Computed values

Ca2ZrSnO6 [Pmm2] | MACE-MPA-0 (machine-learned potential) (remark: without LO-TO splitting) | top zone-centre optical mode 735 cm-1
W2Ag [Fmmm], +1.5% uniaxial strain along [100], other dimensions held | SCAN | DOS within ~0.2 eV of EF 0.684 states/eV per atom | mean Fermi speed 5.385 10⁵ m/s
ordered HfS0.5Se1.5 [P-3m1, #164], P-3m1 site ordering, fraction of unlike pairs = 25% | PBE+D3(BJ) (remark: doubtful: the gap is so narrow that the bands may be inverted) | effective mass of electrons 0.44 mₑ
Cd6SeTe5 [Cmmm, #65] | GGA-PBEsol | average volume per atom 26.3 Å³ per atom
InAgO [Cmme, #67], under 9 GPa pressure | rSCAN | DOS within ~0.2 eV of EF 0.105 states/eV per atom
Ba2LaAg3O6 [P4/mmm, #123] | r²SCAN | calculated band-gap energy 0.00 eV
β-Zr2N2S | GGA-PBE (remark: doubtful) | average volume per atom 14.6 Å³ per atom; vs experiment: volume 14.47 Å³/atom (diffraction)
ordered Zr0.5Ti0.5Ge [P2/m, #10] | optB86b-vdW | DOS within ~0.2 eV of EF 0.489 states/eV per atom | mean Fermi speed 3.537 10⁵ m/s
PtSi5C5Sn [P3m1] | GGA-PBEsol | average volume per atom 12.3 Å³ per atom
O-form P2O5 | BLYP | effective mass of electrons 0.56 mₑ
TiSnSe4 [P2/m, #10], (100)-plane biaxial strain: -2% | optB88-vdW | DOS within ~0.2 eV of EF 0.282 states/eV per atom
perovskite BaZrS3 [Pnma], +1.5% biaxial strain in the (010) plane | CHGNet 0.3.0+D3(BJ) (machine-learned potential) | strain energy per atom 3.246 meV atom⁻¹ | mean in-plane stress σ∥ (positive = tensile) 1.435 GPa
tetragonal CsPbI3, (001)-plane biaxial strain: -1.5% | vdW-DF2 | strain energy per atom 2.581 meV atom⁻¹ | mean in-plane stress σ∥ (positive = tensile) -0.558 GPa
4H-ZnS, initial space group P63mc | r²SCAN | calculated band-gap energy 2.75 eV; vs experiment: band gap 3.85 eV (4H)
ordered Ge0.5Si0.5O2 [C2, #5] | GGA-PBE | effective mass of electrons 0.60 mₑ
Al3P2As [P3m1, #156], under uniaxial strain of +1% in the [0001] direction | GGA-PBEsol | strain energy per atom 0.886 meV atom⁻¹ | σ_uniaxial (tensile > 0) 1.383 GPa